formula	space group	system	experiment	method	remark	result
Hf3ZrO8	P1	+1.5% biaxial strain in the (001) plane	-	DFT (PBEsol)	-	longest Hf bond length in the first coordination shell 2.245 angstrom; ε⊥ (normal to the (001) plane) -1.030 %
MgS2	R-3m	started as C2/m	-	revPBE+D4	doubtful	mean clamped-ion dielectric constant 6.101; isotropically averaged refractive index n(λ → ∞) 2.470
lithium niobium oxide (LiNbO₃)	P2₁/c	-	LiNbO3 (R3c): smallest direct gap 3.8 eV (single crystal, optical absorption)	HSE06 hybrid DFT	-	calculated Eg (direct) 4.949 eV
ZrNb3Mo2C3	P3m1	-	-	PET-OMat-S (machine-learned potential)	-	elastic tensor component C44 56.01 GPa; Poisson's ratio (Voigt–Reuss–Hill average) 0.324; longitudinal sound velocity vl (polycrystalline) 6.280 km/s; polycrystalline transverse sound velocity 3.202 km/s; elastic-constant Debye temperature TD 442.4 K
WMoS₃Se	P3m1	-	-	PBE+D3(BJ)	-	elastic tensor component C33 65.74 GPa; elastic tensor component C44 21.70 GPa; Poisson's ratio (Voigt–Reuss–Hill average) 0.200
cobalt selenide (CoSe)	P6₃/mmc	at 3 GPa	-	DFT (PBE)	-	density of states N(E) averaged over approximately EF ± 0.2 eV 0.971 states/eV per atom; avg. Fermi velocity vF 3.427 10⁵ m/s
indium gallium zinc oxide (InGaZnO₄)	R3m	(0001) biaxial strain, ε = +2.4%	-	DFT (PBEsol)	-	softest optical mode frequency at q = 0 (negative if unstable) 88.40 cm⁻¹
CoFe intermetallic	Imma	-	-	DFT (PBEsol)	-	longest Co bond length in the first coordination shell 2.809 angstrom
fcc Ca	-	ε_[001] = -3%, uniaxial	unstrained Ca (Fm-3m): volume 43.93 Å³/atom (298 K, diffraction)	r2SCAN meta-GGA	-	cell volume per atom 43.0 A^3/atom
yttrium aluminum nitride (Y₃AlN₄)	Cmmm	ordered variant in Imma	-	DFT (PBEsol)	-	mass density 5.577 g cm⁻³; average distance from each atom to its closest neighbor 2.302 angstrom; a 6.597 angstrom; b-axis lattice constant 9.529 angstrom; cell length c 3.313 angstrom
PdNi3Ge2Si2	Pm	at 2.5 GPa	-	DFT (PBE)	-	cell volume per atom 13.6 A^3/atom
HgGaSSe	P6̄m2	at the lattice parameters of InGaSSe	-	HSE06 hybrid DFT	-	calculated Eg (direct) 1.057 eV
FePt₂Ni₄ intermetallic	R3̄m	-	-	DFT-LDA	-	net magnetic moment μ 0.83 μB per atom
tungsten sulfide (WS₂)	-	two-dimensional structure	-	PBE0@PBE	-	conduction band minimum below the vacuum level 3.33 eV
scandium indium aluminum nitride (ScInAl₂N₄)	P4̄2m	-	-	DFT (PBEsol)	-	mass density 4.480 g cm⁻³; average distance from each atom to its closest neighbor 1.968 angstrom; a 4.589 angstrom; cell length c 4.747 angstrom; ⟨d⟩ from the In site to its 4 NNs 2.143 angstrom
NiIrZnSi	F-43m	at 6 GPa	-	PET-OMat-S (machine-learned potential)	-	cell volume per atom 12.5 A^3/atom